Crystal; Space group; Case; Theory; Mean atomic volume [Å³/atom]; experiment
cubic SiGe7; P-43m; -; PBE; 23.4; -
tetragonal TiCd; P4/nmm; -; PBEsol; 18.2; volume 18.88 Å³/atom (diffraction)
tetragonal ReMoO6; P4/mmm; -; PBEsol; 13.5; -
orthorhombic La2Se2HI; Pmm2; under biaxial strain of +1% in the (100) plane; PBEsol; 26.8; -